YAlInN3 [P3m1]
functional: DFT (r2SCAN)
volume per atom: 11.9 Å^3/atom

HfTi<sub>2</sub>O<sub>6</sub> (hafnium titanium oxide) [C222]
functional: DFT (PBEsol)
lowest q = 0 optical phonon frequency ν<sub>opt</sub> (minus sign if imaginary): -37.94 cm-1

HgO<sub>2</sub> (mercury oxide) [Pa-3]
functional: MACE-MPA-0 (machine-learned potential)
volume per atom: 14.9 Å^3/atom
experiment: HgO2 (Pbca): volume = 14.62 Å³/atom (diffraction)

RbV<sub>3</sub>TaO<sub>9</sub> (rubidium vanadium tantalum oxide) [Pmn2<sub>1</sub>]
functional: DFT (r2SCAN)
net magnetic moment μ: 0.21 Bohr magnetons per atom